Task: estimate the r²SCAN result for neutral antisite niobium on the tungsten sublattice ($\mathrm{Nb_{W}}$) in NbWAlC [P-6m2] (supercell of 32 atoms).
Answer: density of states within about 0.4 eV of the Fermi level 0.402 states/eV per atom

Task: estimate the revPBE result for the NiCuZn$_2$(1 1 0) surface [P4/mmm] (t$_{film}$ = 7.7 Å).
Answer: density of states within about 0.2 eV of the Fermi level 0.409 states/eV per atom

Q: What does PBE give for a neutral vacancy on the lithium sublattice ($\mathrm{V_{Li}}$) in ilmenite-type LiTaO$_3$ (supercell of 40 atoms)?
A: The mean outward shift of the defect site's first shell of neighbours is 0.090 Å and the largest shift of a host atom is 0.199 Å.

Q: What does HSEsol give for the (010) surface of AlNbO4 [Pnc2] (11.5 Å film)?
A: The electron affinity is 3.94 eV.

Task: estimate the PBEsol result for CoAs [Pnma].
Answer: volume 12.9 Å³ per atom
In the lab, it shows a volume of 13.52 Å³/atom (diffraction).

Task: estimate the PBE result for the (010) surface of WP2 [Cmc21] (11.2 Å film).
Answer: density of states within about 0.2 eV of the Fermi level 0.381 states/eV per atom

Q: What does PBEsol give for PbCdTe$_2$ [R-3m]?
A: The volume is 30.1 Å³ per atom.

Task: estimate the PBE result for ruthenium-site manganese ($\mathrm{Mn_{Ru}}$) in löllingite-type RuAs$_2$ (1/8 substitution) (remark: doubtful: it includes the strain energy of another functional's geometry).
Answer: substitution energy 0.68 eV